{"formula": "NiPSe3", "sg": "R3", "case": "-0.75% biaxial strain in the (0001) plane", "xc": "TASK", "magnetization M [μ_B/atom]": 0.00}
{"formula": "orthorhombic PtSi", "case": "under biaxial strain of +1.2% in the (001) plane", "lab value": "unstrained PtSi (Pnma): volume = 14.79 Å³/atom (diffraction)", "xc": "GGA-PBE", "average volume per atom [Å³/atom]": 15.6}
{"formula": "T′-CuNd2O4", "case": "+3.6% shear, axes [100] and [001]", "xc": "SevenNet-0 (machine-learned potential)", "strain energy per atom [meV atom⁻¹]": 1.896, "tangential stress [GPa]": 1.218}
{"formula": "SnPbI6", "sg": "R3", "xc": "PBEsol+D3(BJ)", "average volume per atom [Å³/atom]": 37.2}